Computed values

crystal; symmetry; case; experimental value; theory; remark; result
K2GeSnBi2; No. 156; -; -; TASK; -; conduction-band effective mass 0.11 m_0
Si7C; No. 38; -; -; r2SCAN meta-GGA; -; "lattice parameter a 3.647 Å; unit cell dimension b 7.360 Å; length of lattice vector c 10.40 Å; mass density 2.481 g/cm³; nearest-neighbor distance averaged over all atoms 2.144 Å; shortest center-to-vertex distance in the C coordination polyhedron 1.995 Å"
NbTaPbO6; No. 8; -; -; r2SCAN meta-GGA; doubtful; directionally averaged hole effective mass (harmonic mean) 0.742 m_0
AuCs4Br2Cl; No. 10; -; -; PET-MAD-S 1.6 (machine-learned potential); -; volume 46.7 Å^3/atom
Al2Ga2As3P; No. 35; -; -; r2SCAN meta-GGA; -; formation enthalpy -0.56 eV/atom
Sn2InNi3; No. 191; +3% equibiaxial strain in (0001); -; PET-OMat-S (machine-learned potential); -; lowest zone-center optical phonon frequency (negative if imaginary) 71.91 1/cm
Ir2HfAl; No. 225; -; -; r2SCAN meta-GGA; -; computed band gap E_g 0.00 eV
In3CuRh2Mg3; No. 189; -; -; PET-OMat-S (machine-learned potential); -; volume 18.0 Å^3/atom
LiSc2O3H; Immm; -; -; GGA-PBEsol; -; "directionally averaged hole effective mass (harmonic mean) 0.688 m_0; Voigt–Reuss–Hill shear modulus 109.5 GPa; VRH Young's modulus 269.8 GPa; Poisson's ratio (Hill) 0.232; longitudinal wave speed c_L in a polycrystal 8.800 km s⁻¹"
HfTi3Zr4N2; Fmmm; -; -; MS-B86bl; -; formation enthalpy -0.67 eV/atom
CoScSi; No. 129; -; -; PET-OMat-S (machine-learned potential); -; "Voigt–Reuss–Hill shear modulus 72.03 GPa; VRH Young's modulus 180.6 GPa; C11 213.3 GPa; C12 80.23 GPa; C13 79.65 GPa; C33 194.4 GPa"
RhPt2Zn3; P4/mmm; -; -; HSE06 hybrid DFT; doubtful: it includes the strain energy of another functional's geometry; formation enthalpy -0.68 eV/atom
Pb2Cs2STe2; No. 12; -; -; GGA-PBEsol; -; elastic-constant Debye temperature T_D 79.94 K
GaNiLa2; No. 160; -; -; HSE06 hybrid DFT; doubtful: it relaxed to a cell whose proportions differ from the given one's by over 8%; volume 27.8 Å^3/atom
Ag2BeSiO4; No. 82; -; -; HSE06 hybrid DFT; doubtful: it includes the strain energy of another functional's geometry; formation enthalpy -1.83 eV/atom
FeTa2; No. 164; under 2.5 GPa; -; PBEsol+DMFT; -; "highest long-lived on-site d-electron moment in the paramagnetic (PM) phase 0.413 μB; maximum instantaneous local moment of a d shell 1.780 μB; quasi-particle mass in units of the bare band mass 1.348"
SnZnAg2S4; No. 7; -; -; HSE06 hybrid DFT; -; computed band gap E_g 1.82 eV
GeSi2; No. 164; under 0.5 GPa; -; r2SCAN meta-GGA; -; "lattice parameter a 3.889 Å; length of lattice vector c 9.515 Å; mass density 3.433 g/cm³; nearest-neighbor distance averaged over all atoms 2.365 Å; shortest center-to-vertex distance in the Ge coordination polyhedron 2.387 Å; maximum first-shell bond length around germanium 2.401 Å"
Cs3H2F; No. 71; -; -; SevenNet-l3i5 (machine-learned potential); -; "Voigt–Reuss–Hill shear modulus 4.23 GPa; VRH Young's modulus 9.98 GPa; Poisson's ratio (Hill) 0.180; longitudinal wave speed c_L in a polycrystal 1.760 km s⁻¹; aggregate shear-wave velocity V_S 1.099 km s⁻¹; elastic-constant Debye temperature T_D 112.2 K"
CuSr2O3; No. 71; -; band gap = 1.5 eV (single-chain cuprate); GGA-PBEsol; -; computed band gap E_g 0.00 eV
Ga2CuAsS2; No. 119; -; -; SCAN; doubtful: it includes the strain energy of another functional's geometry; formation enthalpy -0.56 eV/atom
L12 TiCo3; Pm-3m; -1.2% biaxial strain in the (110) plane; -; r2SCAN meta-GGA; "doubtful; without LO-TO splitting"; top zone-centre optical mode 314 1/cm
AlAgS2; No. 156; +1.5% equibiaxial strain in (0001); AlAgS2 (I-42d): band gap = 3.19 eV (the energy of the direct band-edge exciton, at 300 K, by thermoreflectance spectroscopy, on a single crystal); HSE06 hybrid DFT; -; computed band gap E_g 2.90 eV
Cd3BeSeTe3; No. 8; -; -; r2SCAN meta-GGA; -; conduction-band effective mass 0.14 m_0